DFT-PBE run on Cu2HfSrSb4 (space group P4mm) finished: density of states within about 0.2 eV of the Fermi level = 0.377 states/eV per atom
DFT (LDA) run on W3Mo (space group P2/m) finished: density of states within about 0.2 eV of the Fermi level = 0.496 states/eV per atom
DFT (LDA) run on Ni3GeSi (space group Cmcm), +1.5% shear strain between [001] and [100] finished: density of states within about 0.2 eV of the Fermi level = 0.402 states/eV per atom
DFT-PBEsol run on Sn4Au (space group Ccce), with the lattice vectors of NiSn4 (remark: doubtful) finished: density of states within about 0.2 eV of the Fermi level = 0.388 states/eV per atom
DFT-PBEsol run on Al2Nb (space group I4/mmm), at a pressure of 9 GPa finished: density of states within about 0.2 eV of the Fermi level = 0.667 states/eV per atom, mean Fermi velocity = 4.736 10⁵ m/s
DFT-r2SCAN run on V2O5 (space group Cmmm), with the lattice vectors of Ta2O5 finished: density of states within about 0.2 eV of the Fermi level = 0.255 states/eV per atom
vdW-DF-cx run on hcp Tc, +2.4% strain along [1-100], no Poisson relaxation finished: density of states within about 0.2 eV of the Fermi level = 1.038 states/eV per atom, mean Fermi velocity = 4.892 10⁵ m/s, uniaxial stress, positive in tension = 11.48 GPa
BLYP run on CaF2-type NiSi2, (001) plane strained biaxially by +2%, remaining dimensions unchanged finished: density of states within about 0.2 eV of the Fermi level = 0.336 states/eV per atom, mean Fermi velocity = 7.315 10⁵ m/s, energy relative to the unstrained cell = 7.549 meV/atom, mean in-plane stress, positive in tension = 4.282 GPa
DFT-PBE run on In3Ni2 (space group P-3m1), at a pressure of 4 GPa finished: density of states within about 0.2 eV of the Fermi level = 0.319 states/eV per atom
DFT-PBE run on NaCl-type InP finished: density of states within about 0.2 eV of the Fermi level = 0.554 states/eV per atom, shear modulus (Hill average) = 35.33 GPa, Young's modulus (Hill average) = 91.40 GPa, elastic constant C11 = 142.2 GPa, elastic constant C12 = 39.61 GPa, elastic constant C44 = 27.40 GPa; vs experiment: InP (F-43m): shear modulus 34.3 GPa (isotropic average of measured elastic constants), Young's modulus 86 GPa
optB86b-vdW run on Ge2SiC (space group P-4m2) finished: density of states within about 0.2 eV of the Fermi level = 0.063 states/eV per atom
WC run on NiCo2Fe3 (space group Cmmm), under biaxial strain of +3% in the (001) plane finished: density of states within about 0.2 eV of the Fermi level = 1.124 states/eV per atom, spin polarisation near the Fermi level = -72.75 %, largest spin moment on one atom = 2.848 μB
rSCAN run on CoPt2Ni2Si4 (space group P3m1) finished: density of states within about 0.2 eV of the Fermi level = 0.457 states/eV per atom
PBE+D3(BJ) run on ordered ReS1.5Se0.5 (space group P3m1), with the lattice vectors of W2S3Se finished: density of states within about 0.2 eV of the Fermi level = 0.790 states/eV per atom, spin polarisation near the Fermi level = 12.99 %, largest spin moment on one atom = 0.251 μB
DFT-PBE run on TaTiSi2 (space group Cmmm), +0.8% biaxial strain in the (010) plane finished: density of states within about 0.2 eV of the Fermi level = 0.512 states/eV per atom
DFT-PBEsol run on antiperovskite GaFe3C finished: density of states within about 0.2 eV of the Fermi level = 0.871 states/eV per atom, spin polarisation near the Fermi level = -57.75 %, largest spin moment on one atom = 1.111 μB